rev-vdW-DF2 predicts that ordered W₀.₅Mo₀.₅VSe₄ (space group Cm) has an average distance from V to its 6 nearest neighbors of 2.484 Å and an average distance from Mo to its 6 nearest neighbors of 2.546 Å. MS-B86bl predicts that a neutral Ti vacancy (next to 2 Ge, 3 Si and 10 Ti) in ordered Ti₅Ge₁.₅Si₁.₅ (space group Amm2) (32-atom simulation cell, with respect to the elemental phases) (remark: doubtful: it includes the strain energy of another functional's geometry) has a defect formation energy of 3.5 eV. vdW-DF-cx predicts that a neutral O vacancy (next to 1 Cd, 1 Ga and 2 In) in CdGaInO₄ (space group Cm) (28-atom supercell) has a theoretical max. energy gap near E_F of 0.607 eV and a theoretical energy gap between occupied and unoccupied states of 0.607 eV. DFT-HSE06 predicts that the neutral B interstitial in HfPt₉Zn₂ (space group P4/mmm) (24-atom simulation cell, with respect to the elemental phases) (remark: doubtful: it includes the strain energy of another functional's geometry) has a defect formation energy of -0.6 eV. PBE0 predicts that an Al substitutional on Bi in monoclinic Ba₂BiO₆Ta (substitution level 1/4) has a theoretical max. energy gap near E_F of 4.738 eV and a theoretical energy gap between occupied and unoccupied states of 4.738 eV. Experimentally, Ba2BiO6Ta (R-3) has a band gap of 3.2 eV (film, 40 nm, optical absorption). BEEF-vdW predicts that the (100) surface plane of ordered NaIn₀.₅Ga₀.₅Se₂ (space group I-4) (6.7 Å slab) (remark: doubtful: it includes the strain energy of another functional's geometry) has a surface energy γ of 0.4 J/m^2. MACE-MPA-0 (machine-learned potential) gives Ca₃MgO₂S₂ (space group Cmmm) a Debye temperature from elastic wave velocities of 551.0 K. DFT-r2SCAN predicts that the (11-20) surface plane of CTaTiZn (space group R3m) (9.2 Å slab) has a theoretical E_g of 0.0 eV.